formula & space group & system & theory & remark & result & experiment \\
\hline
Ir2NiGa & Fm-3m & Ru substituting for Ir, 1 in 16 & r²SCAN & - & density of states N(E) averaged over approximately E$_{F}$ ± 0.4 eV 0.611 states/eV per atom; spin polarization near the Fermi level -48.77 %; M$_{tot}$ per cell 15.98 Bohr magnetons; highest spin moment of any atom 1.109 Bohr magnetons & - \\
ZrHfS$_{3}$Se & Cm, #8 & - & LDA & doubtful: it includes the strain energy of another functional's geometry & formation energy -1.7 eV per atom & - \\
KRhSe$_{2}$(10-10) & P-3m1, #164 & film thickness 6.6 Å & optB88-vdW & - & electron affinity 4.1 eV & - \\
MgSc$_{5}$Ni$_{4}$(110) & P4/mmm, #123 & film thickness 6.7 Å & HISS & - & theoretical band-gap energy 0.0 eV & - \\
ScZnGaAl & Pmmm, #47 & neutral aluminum antisite on the scandium site (AlSc), 32-atom simulation cell & BEEF-vdW & - & density of states N(E) averaged over approximately E$_{F}$ ± 0.4 eV 0.362 states/eV per atom & - \\
LiLaGe2 & Pnma & - & MACE-MPA-0 (machine-learned potential) & - & mean atomic volume 22 A^3/atom & volume 21.35 Å³/atom (200 K, diffraction) \\
Cu$_{2}$Al$_{3}$ & P-3m1, #164 & tantalum incorporated on the copper sublattice (TaCu), substituted fraction x = 1/18 & AM05 & - & density of states N(E) averaged over approximately E$_{F}$ ± 0.4 eV 0.283 states/eV per atom & - \\
AlSnS$_{2}$(100) & I4/mcm, #140 & film thickness 7.8 Å & GGA-PBEsol & - & workfunction 3.9 eV & - \\
Heusler FeCo2Ge & Fm-3m & Pd substituting for Fe, 1 in 8 & r²SCAN & doubtful & spin polarization near the Fermi level -1.15 % & - \\
Ga5P3As2 & Cm & Ge substituting for As (site 2 of 2), 1 in 6 & r²SCAN & - & a-axis lattice constant 13.03 Å; cell length b 3.894 Å; length of lattice vector c 9.601 Å; average distance from the dopant site to its 4 nearest neighbors 2.414 Å; relative change in volume per atom 0.103 % & - \\
Al$_{4}$AsPSb$_{2}$ & P2/m, #10 & - & GGA-PBEsol & - & mean atomic volume 20 A^3/atom & - \\
Zr$_{5}$Pb$_{3}$Sb & P6$_{3}$/mcm, #193 & neutral lead antisite on the zirconium site (PbZr) (8-fold site), 36-atom simulation cell & BEEF-vdW & - & density of states N(E) averaged over approximately E$_{F}$ ± 0.4 eV 0.595 states/eV per atom & - \\